DFT results

- ordered AlP₀.₅As₀.₂₅Sb₀.₂₅ (Cm), at the lattice parameters of Ga₄P₂AsSb: DFT (LDA) harmonic mean of the directional hole effective masses 0.261 m₀
- C₂NbSb, 2D sheet, uniaxially strained in-plane by +1.2%, normal to a shortest lattice vector: DFT (LDA) electron effective mass 0.27 m₀
- Pt3NiGeSi3 (Pm): PET-OMat-S (machine-learned potential) VRH shear modulus G 59.15 GPa, Hill-averaged Young's modulus 158.1 GPa, isotropic Poisson ratio (VRH) 0.336, longitudinal sound velocity v_l (polycrystalline) 4.639 km s⁻¹, isotropic aggregate V_S 2.304 km s⁻¹, Debye temperature derived from elastic moduli 312.7 K
- N₂P₂Sn₃ (P2₁/m): DFT (PBEsol) (remark: without LO-TO splitting) maximum zone-center phonon frequency (no LO-TO splitting) 758 1/cm
- Fe₂SbTe (P6̄m2), +1.6% [0001] uniaxial strain: DFT (LDA) net magnetic moment μ 0.57 μB/atom
- GeN₂Zn (P3m1), +0.75% (0001) biaxial strain: DFT (PBEsol) calculated band gap 0.00 eV [experiment: unstrained GeN2Zn (Pna21): band gap = 3.2 eV (powder, diffuse reflectance at room temperature)]
- LiI (Fm-3m): PBE0@PBE calculated band gap 6.01 eV [experiment: band gap = 6.1 eV (NaCl structure)]
- O3-CrKS₂: DFT (r2SCAN) maximum site-projected spin moment 3.097 μ_B [experiment: ordered moment = 3.04 μB (for Cr, by neutron scattering)]
- Y2Fe3Co4B3 (P6/mmm): DFT (PBE) V/N 11.8 Å³/atom
- ordered Si₀.₅Ge₀.₅ (Cm): DFT (PBEsol) calculated min. direct gap 0.748 eV
- AuCuNi₄Sn₂ (R3̄m), +3% (0001) biaxial strain: DFT (PBE) density of electronic states g(E) within roughly 0.2 eV on either side of the Fermi level 0.610 states/eV per atom, strain energy 20.06 meV/atom, average of the two in-plane principal stresses (tension taken as positive) 7.232 GPa
- B2 AlNi (Pm3̄m), at 4 gigapascals: PBE+D2 density of electronic states g(E) within roughly 0.2 eV on either side of the Fermi level 0.402 states/eV per atom, average electron speed at the Fermi level 7.492 10⁵ m/s
- ordered PbHf₀.₅Ti₀.₅O₃ (Pmm2), -1% (100) biaxial strain: DFT (PBEsol) length of lattice vector a 4.043 angstrom, lattice parameter b 7.856 angstrom, unit cell dimension c 4.137 angstrom, crystal density 9.310 g/cc, mean nearest-neighbour (NN) spacing 2.039 angstrom, distance from lead to the closest atom in its first coordination shell 2.485 angstrom
- HfS₄Se₂Sn₂, 2D sheet, in-plane strain: +2.4%, biaxial: DFT (PBE) strain energy 10.66 meV/atom, average in-plane stress (tensile positive) 1.707 N/m
- 1T-S₂Sn, -3% [112̄0] uniaxial strain: GLLB-SC calculated min. direct gap 2.854 eV [experiment: unstrained S2Sn (P-3m1): smallest direct gap = 2.88 eV (optical measurement)]
- IrSi (P2₁3): DFT (PBE) (remark: without LO-TO splitting) maximum zone-center phonon frequency (no LO-TO splitting) 339 1/cm
- AlH₄Th₂ (I4/mcm): DFT (r2SCAN) bulk modulus B 101 GPa
- GaO₆Sr₂Ta (I4/m), -1% [001] uniaxial strain: DFT (PBE) calculated min. direct gap 4.155 eV
- 10H-SZn: HSE06@PBE calculated band gap 3.43 eV [experiment: SZn (F-43m): band gap = 3.7 eV (295 K, optical transmission)]
- ordered Hf₀.₄Zr₀.₆N (C2/m), strained +1.5% in shear between [001] and [010]: PET-OMat-S (machine-learned potential) strain energy 1.333 meV/atom, shear stress τ 2.404 GPa
- ordered PbSn₄Se₂.₅Te₂.₅ (Cm): SCAN calculated band gap 0.19 eV
- MgO₆Pr₂Sn (P4/mmm): MACE-MPA-0 (machine-learned potential) formation energy from the elements -2.70 eV per atom
- NiAs-type IrSn (P6₃/mmc), +4.5% [11̄00] uniaxial strain: rSCAN density of electronic states g(E) within roughly 0.2 eV on either side of the Fermi level 0.409 states/eV per atom, average electron speed at the Fermi level 7.456 10⁵ m/s
- BGaP₂ (R3m): DFT (PBE) formation energy from the elements -0.15 eV per atom
- ordered Zn₀.₅Hg₀.₅Se₀.₅Te₀.₅ (P3m1): DFT (r2SCAN) bulk modulus B 47 GPa
- CoFe₂Ni₈Pt (Amm2), uniaxially strained by -3.6% along [001], zero transverse strain: PET-OMat-S (machine-learned potential) strain energy 17.02 meV/atom, applied uniaxial stress (σ > 0 for tension) -13.86 GPa
- CdCoF₄ (Cmmm), ferromagnetic (110) planes stacked antiferromagnetically: PBEsol+U net magnetic moment μ 0.00 μB/atom
- NiPtSi₂V₂ (R3m): PET-OMat-S (machine-learned potential) bulk modulus B 158 GPa
- Cu2ScGaO4 (P-3m1): DFT (PBE) calculated min. direct gap 1.349 eV
- NbP (I4₁md), -1% [001] uniaxial strain: PET-OMat-S+D3(BJ) (machine-learned potential) V/N 15.5 Å³/atom
- HfO₉Sr₃Ti₂ (P4/mmm), at 2.5 gigapascals: DFT (PBEsol) (V − V_0)/V_0 -1.338 %
- ordered Mo₀.₂₅W₀.₇₅S₀.₅Se₁.₅, 2D sheet: DFT (PBE) (remark: doubtful) valence band maximum below the vacuum level 5.40 eV